Computed values

Dy3Ga5O12 in Ia-3d / HSE / volume 11.6 Å³ per atom [experimental value: volume 11.65 Å³/atom (300 K, diffraction)]
monoclinic InSi3C3N(013) slab in Pm, monoclinic / r²SCAN (remark: may be polar) / surface energy 2.20 J/m²
α-molybdenum ditelluride / DD-r2SCANH with spin-orbit coupling / theoretical band gap 1.05 eV [experimental value: band gap 1.0 eV (2H, indirect, bulk)]
hexagonal yttrium oxysulphide / Boltzmann equation in r2SCAN / share of the lattice thermal conductivity that is tunnelling between modes at 300 K by the Boltzmann equation in r2SCAN 0.78 % / ratio of the lattice thermal conductivity in r2SCAN at 300 K in the best direction to that in the worst 1.4 / lattice thermal conductivity in r2SCAN at 300 K in the worst direction 12.54 W/(m K) / mean width of the phonons, as a share of their frequency, in r2SCAN at 300 K 1.1 % / mean lattice thermal conductivity at 300 K by the Boltzmann equation in r2SCAN 15.86 W/(m K)
monoclinic CdZn2S3 in Cc, monoclinic / r²SCAN / lattice thermal conductivity in its best direction at 300 K by the Boltzmann equation in r2SCAN 11.23 W/(m K)
tetragonal MgZr4N5 in I4/m, tetragonal, wavelength: 633, thickness: 10 / r2SCAN, from the optical spectrum / plasma energy of the free electrons 5.86 eV
tetragonal HfZr2Si2 in P4/mbm, tetragonal, spin-orbit: if heavy / Eliashberg theory (on r2SCAN's linear response, with PBEsol's spin-orbit correction) / superconducting temperature by isotropic Eliashberg theory 0.0 K / superconducting temperature by anisotropic Eliashberg theory in r2SCAN, with any correction for spin-orbit coupling 0.1 K / electron-phonon coupling λ 0.35 / logarithmic mean energy of the phonons that couple in r2SCAN, with any correction for spin-orbit coupling 18.5 meV / Sommerfeld coefficient γ in r2SCAN, with any correction for spin-orbit coupling 11.14 mJ/(mol K²) / product of λ and the phonons' mean square energy in r2SCAN, with any correction for spin-orbit coupling 180 meV²
trigonal BaSrFe4O8 in P-31m, trigonal / Boltzmann equation in the hybrid HSE06 / share of the lattice thermal conductivity that is tunnelling between modes at 300 K by the Boltzmann equation in HSE06 28.70 % / mean width of the phonons, as a share of their frequency, at 300 K by the Boltzmann equation in HSE06 5.93 %
orthorhombic GeS in Pnma / r2SCAN+rVV10 / lattice thermal conductivity along a at 300 K by the Boltzmann equation in r2SCAN 1.90 W/(m K) / lattice thermal conductivity along b at 300 K by the Boltzmann equation in r2SCAN 11.06 W/(m K) / lattice thermal conductivity along c at 300 K by the Boltzmann equation in r2SCAN 4.27 W/(m K) / free path beyond which half of the heat is carried at 300 K by the Boltzmann equation in r2SCAN 24.5 nm / mean lattice thermal conductivity with one isotope of each element at 300 K by the Boltzmann equation in r2SCAN 6.05 W/(m K) / share of the heat-carrying phonons' scattering that is by four-phonon collisions at 300 K by the Boltzmann equation in r2SCAN 8.0 % [experimental value: thermal conductivity 2 W/(m K) (single crystal, 298 K, approximate)]
tetragonal HfTaN in P4/nmm, tetragonal / the bands' velocities (r2SCAN, with PBEsol's spin-orbit correction) / plasma energy in r2SCAN 4.80 eV
4H-zinc sulphide / r²SCAN / formation energy -0.98 eV per atom [experimental value: ZnS (F-43m): formation enthalpy -206.1 kJ/mol]
Bi2Se2S in R-3m / HSE / theoretical band gap 0.87 eV
rhombohedral BTO / HSE / net magnetic moment 0.00 μB per atom
trigonal SnGeTe3(10-13) slab in P-31m, trigonal / r2SCAN+rVV10 / surface energy 0.29 J/m²
kawazulite (Bi2Te2Se), temperature: 600, bands: hse06, carriers: electrons, doping: 19 / AMSET without the carriers' screening of phonons (r2SCAN's bands fitted to HSE06's, with spin-orbit coupling) / share of polar phonons in the pure crystal's scattering of electrons at 600 K 89 % / rate at which polar phonons scatter electrons in the pure crystal at 600 K 73.5 per ps / conductivity with 10¹⁹ electrons per cm³ at 600 K by AMSET 175 S/cm / Seebeck coefficient with 10¹⁹ electrons per cm³ at 600 K by AMSET -199 μV/K
ScCu3Al2 in P-3m1 / r²SCAN / shear modulus 54 GPa / Young's modulus 139 GPa